Task: estimate the GW (G0W0 from PBE) result for CaPbS2 (No. 166).
Answer: calculated band gap 2.45 eV

Task: estimate the LDA result for CuNi3Sn2 (No. 187).
Answer: volume per atom 13.4 Å3/atom

Q: What does r2SCAN give for CHf2N2V (No. 44) (remark: not the ground state; doubtful)?
A: The mean density of states in a window of roughly ±0.2 eV centred on EF is 0.481 states/eV per atom.

Q: What does MACE-MPA-0 (machine-learned potential) give for PdRuSi4 (No. 166) (+1% biaxial strain in the (0001) plane) (remark: doubtful: it relaxed to a cell whose proportions differ from the given one's by over 8%)?
A: The strain energy is 1.508 meV/atom and the mean in-plane normal stress in the tension-positive convention is 1.648 GPa.

Task: estimate the PBEsol result for a two-dimensional (2D) nanosheet of AsMn2O6P (remark: not the ground state).
Answer: directionally averaged hole effective mass (harmonic mean) 1.239 m0 and highest spin magnetic moment among all atomic sites 4.404 μB

Q: What does r2SCAN give for BN2Na3 (No. 14) (-0.8% biaxial strain in the (100) plane)?
A: The cell length a is 5.691 Å, the b is 7.822 Å, the unit-cell parameter c is 7.750 Å, the density is 2.222 g/cm³, the nearest-neighbor distance averaged over all atoms is 1.888 Å and the shortest N nearest-neighbour distance is 1.346 Å.
In the lab, BN2Na3 (P21/c) shows a = 5.724, b = 7.944, c = 7.893 Å (X-ray powder diffraction, on the paper's own axes). In the lab, unstrained BN2Na3 (monoclinic, P21/c) shows a density of 2.15 g/cm³ (X-ray density from lattice parameters).

Q: What does PBEsol give for Si4TiW (No. 22) (-1.6% biaxial strain in the (001) plane)?
A: The calculated band gap is 0.00 eV.

Task: estimate the r2SCAN result for BeCOSi (No. 6) (remark: doubtful: it includes the strain energy of another functional's geometry).
Answer: energy relative to the ordered I212121 structure 134.8 meV/atom

Task: estimate the PBEsol result for Ag3Pd3Sn2 (No. 6).
Answer: average distance from the Pd site to its 12 nearest neighbors 2.877 Å

Task: estimate the r2SCAN result for a sheet of GeBi2S4 (remark: doubtful).
Answer: E_vac − E_CBM 6.08 eV

Task: estimate the PBEsol result for ordered Ga0.5Al0.5Sb (No. 8) (+3.6% uniaxial strain along [100]).
Answer: longest Ga–neighbour distance in the first coordination sphere 2.710 Å and average transverse strain -0.734 %

Task: estimate the WC result for CuO6Zn5 (No. 156).
Answer: calculated band gap 0.00 eV

Task: estimate the PBEsol result for As5In4NSbSc (No. 156) (on the lattice of In4ScAlAs5N).
Answer: nearest-neighbor distance averaged over all atoms 2.460 Å and average first-shell bond length around the Sb site 2.037 Å

Task: estimate the r2SCAN result for CLaLuO (No. 160) (-3% uniaxial strain along [0001]).
Answer: calculated Eg^dir 0.305 eV

Q: What does HSE06@PBE give for 4H-SZn (No. 186) (+3% biaxial strain in the (0001) plane)?
A: The calculated band gap is 3.02 eV.
Measurements on unstrained SZn (4H, P63mc) find a band gap of 3.85 eV.

Task: estimate the PBE result for a two-dimensional (2D) nanosheet of Cl4PbSn.
Answer: cell length a 4.338 Å, b 7.511 Å, nearest-neighbor distance averaged over all atoms 2.900 Å, vertical distance between the top and bottom atoms 2.999 Å, shortest Sn nearest-neighbour distance 2.891 Å and longest Sn–neighbour distance in the first coordination sphere 2.898 Å

Q: What does GLLB-SC give for a two-dimensional (2D) nanosheet of S4SnZr (+2% uniaxial strain in its plane, at right angles to a shortest lattice vector)?
A: The directionally averaged hole effective mass (harmonic mean) is 0.412 m0.

Q: What does PET-OMat-S (machine-learned potential) give for MnZnTe2 (P-3m1) (remark: not the ground state)?
A: The lowest zone-centre optic mode frequency (negative when imaginary) is 60.38 1/cm.

Q: What does LDA give for HfS6Sn2 (No. 164)?
A: The calculated band gap is 0.99 eV.

Task: estimate the LDA result for NV (No. 225) (at 9 GPa).
Answer: DOS at the Fermi level 0.818 states/eV per atom and ⟨vF⟩ 4.672 10⁵ m/s

Q: What does PBE give for Ag4CuInSn2 (No. 6) (-2% biaxial strain in the (010) plane)?
A: The volume per atom is 19.8 Å3/atom.

Task: estimate the LDA result for 1T-Se2Ti (+1.5% biaxial strain in the (0001) plane, other dimensions held).
Answer: lowest zone-centre optic mode frequency (negative when imaginary) 142.6 1/cm

Q: What does PBE0 give for GeO4Ti (No. 65) (on the lattice of GeSiO4)?
A: The calculated Eg^dir is 3.930 eV.

Task: estimate the r2SCAN result for vacancy-ordered double perovskite Cl6Cs2Hf.
Answer: VRH Poisson's ratio 0.271, polycrystalline P-wave velocity 2.311 km/s, speed of sound (shear waves, polycrystal) 1.295 km/s and Debye temperature (elastic) 135.1 K